* trigonal Sn2GeTe3 (P-3m1, #164): PET-MAD-S 1.6 (machine-learned potential) ΔEf -0.18 eV/atom
* orthorhombic LaBiAl2O6 (Imm2, #44): LDA ΔEf -3.14 eV/atom
* trigonal Ti3V3Al2C4 (P3m1, #156): GGA-PBEsol (remark: doubtful: it includes the strain energy of another functional's geometry) ΔEf -0.71 eV/atom
* cubic CoPt (Pm-3m, #221): GGA-PBE ΔEf 0.09 eV/atom [expt.: CoPt (P4/mmm): formation enthalpy -25 kJ/mol (thermochemical compilation)]
* rhombohedral Ru2Co2Ni (R3m, #160): SevenNet-l3i5 (machine-learned potential) ΔEf 0.13 eV/atom
* trigonal TiSiC2 (P3m1, #156): LAK ΔEf -0.22 eV/atom
* Ag2CrNiO4 (C2/c): PBE+U ΔEf -1.26 eV/atom
* trigonal Pb2Ge5Si5 (P3m1, #156): r²SCAN (remark: doubtful: it includes the strain energy of another functional's geometry) ΔEf 0.23 eV/atom
* trigonal InGaP2 (P3m1, #156), P3m1 ordering, 38% unlike pairs: r²SCAN (remark: doubtful: it includes the strain energy of another functional's geometry) ΔEf -0.39 eV/atom
* rock-salt CrN (Fm-3m): SevenNet-l3i5 (machine-learned potential) (remark: not the ground state) ΔEf -0.43 eV/atom [expt.: formation enthalpy -123.1 kJ/mol (298 K)]
* hexagonal TbCoAs (P63/mmc, #194): GGA-PBE ΔEf -0.85 eV/atom
* CsCl-type NiMn: GGA-PBE (remark: doubtful: it includes the strain energy of another functional's geometry) ΔEf 0.00 eV/atom
* Ni2MnGa (Fm-3m): GGA-PBE ΔEf -0.28 eV/atom [expt.: formation enthalpy -119.2 kJ/mol (298 K, direct reaction calorimetry)]
* SrGa2Al2 (Imm2): PET-MAD-S 1.6 (machine-learned potential) ΔEf -0.39 eV/atom
* monoclinic Hf6TaSi7 (C2/m, #12): PET-OMat-S (machine-learned potential) ΔEf -0.49 eV/atom
* trigonal YScAlN3 (P3m1, #156): LDA ΔEf -1.86 eV/atom